[r2SCANh] spinel Sn3N4 in Fd-3m: shear modulus (isotropic average) = 112 GPa, isotropic modulus of elasticity E = 284 GPa, isotropic Poisson ratio ν = 0.262, elastic tensor component C11 = 298 GPa, elastic tensor component C12 = 148 GPa, elastic tensor component C13 = 148 GPa [experimental value: shear modulus = 64 GPa (γ, spinel, nanoindentation)]
[HSE06+D3] tetragonal Cs2Ag2TiS4 in P42/mcm: calculated smallest direct gap = 2.88 eV
[HSE06+D3] tetragonal Cd3P2: calculated smallest direct gap = 0.79 eV [experimental value: band gap = 0.5 eV (tetragonal, approximate value)]
[vdW-DF2] zinc-blende ZnS in F-43m: bulk modulus B0 = 59 GPa [experimental value: bulk modulus = 76.5 GPa (cubic, single crystal, 293 K, from single-crystal elastic constants)]
[HSE06] monoclinic TaCl5 in C2/m: enthalpy of formation = -1.45 eV per atom [experimental value: formation enthalpy = -859 kJ/mol (monoclinic, 298 K)]
[r²SCAN] RhGe in Pnma: enthalpy of formation = -0.56 eV per atom [experimental value: formation enthalpy = -113.8 kJ/mol (direct synthesis calorimetry)]
[rev-vdW-DF2] cattierite (CoS2): cell volume per atom = 13.7 Å³/atom [experimental value: volume = 14.16 Å³/atom (295 K, diffraction)]
[PBE] B1 BaTe: lattice parameter a = 7.065 Å [experimental value: a = 6.986 Å (NaCl type)]